First-principles data

- stishovite (SiO$_2$) (No. 136), (100) facet, 18.9 Å thick layer: HSE06@PBE calculated E$_g$ 6.67 eV [experimental value: bulk SiO2 (P42/mnm): optical gap 8.75 eV (single crystal, 290 K, optical absorption threshold)]
- ordered Mg$_{0.6}$Zn$_{0.4}$O (No. 166), $\mathrm{V_{O}}^{0}$ (next to 6 Mg), 40 atoms per supercell, pure elements as reference: LDA (remark: doubtful: it includes the strain energy of another functional's geometry) defect formation energy 7.39 eV
- Cr2 O4 Zn1 (No. 141), $\mathrm{N_{O}}$, substituted fraction x = 1/16: r²SCAN a 5.903 Å, unit-cell edge length c 8.232 Å, doped-site bond distance d$_{avg}$, averaged over the 4 nearest neighbours 1.943 Å, relative variation of the volume per atom -0.257 %
- Al3 In1 N8 Sb1 Y3 (No. 6): PBE V/N 14.3 A^3/atom
- full-Heusler TaFe$_2$Al (No. 225): PBEsol a 5.847 Å
- ordered GaTe$_{0.5}$Se$_{0.25}$S$_{0.25}$, atomically thin sheet: PBE0@PBE (remark: doubtful) electron affinity χ 3.37 eV
- rock-salt InN, (110) facet, 21.4 Å thick layer: PBE (remark: doubtful: it includes the strain energy of another functional's geometry) surface energy γ 1.41 J/m²
- AlInGa2S6 (R3): PW91 direction-averaged hole mass m$_h$ (harmonic mean) 0.651 m0, mixing enthalpy with respect to R3c InGaS$_3$ and R3c AlGaS$_3$ 1.492 meV per atom
- Ni2InBi (Pmn21), (100) surface, 6.1 Å film: r²SCAN (remark: doubtful: it includes the strain energy of another functional's geometry) surface energy γ 0.99 J/m²
- Au1 Pt1 (No. 187): LDA formation enthalpy 0.07 eV per atom
- P1 Pb1 Se1 Y1 (No. 123), $\mathrm{Y_{i}}^{0}$, 32 atoms per supercell, pure elements as reference: PET-OMAD-S (machine-learned potential) defect formation energy 1.55 eV
- Cd1 Te1, (110) facet, 7.0 Å thick layer: PBE valence band maximum below the vacuum level 5.28 eV [experimental value: ionisation energy 5.8 eV ((110) face)]
- Al2 Co3 Fe1 (No. 164): PBEsol magnetic moment per atom 0.83 μ_B/atom
- ordered Al$_{0.25}$In$_{0.25}$Ga$_{0.5}$P$_{0.75}$As$_{0.25}$ (No. 6), $\mathrm{V_{As}}^{0}$, 32 atoms/cell: PBE (remark: doubtful) net μ$_{spin}$ per cell 0.225 μB, maximum local spin moment 0.022 μB
- Hf1 In2 O7 Si1 (No. 8): SevenNet-l3i5+D3(BJ) (machine-learned potential) G$_{VRH}$ 39.64 GPa, modulus of elasticity (Hill average) 106.2 GPa, max. Γ phonon freq. (computed cell) 1009 1/cm, mixing enthalpy with respect to C2/m In$_2$Hf$_2$O$_7$ and C2/m In$_2$Si$_2$O$_7$ 5.045 meV per atom, VRH Poisson's ratio 0.339, polycrystalline P-wave velocity 5.193 km s⁻¹
- ThFe2 (Fd-3m): r²SCAN density of states within about 0.4 eV of the Fermi energy 1.107 states/eV per atom, spin polarisation of the electronic states near the Fermi level -28.19 %, maximum local spin moment 2.539 μB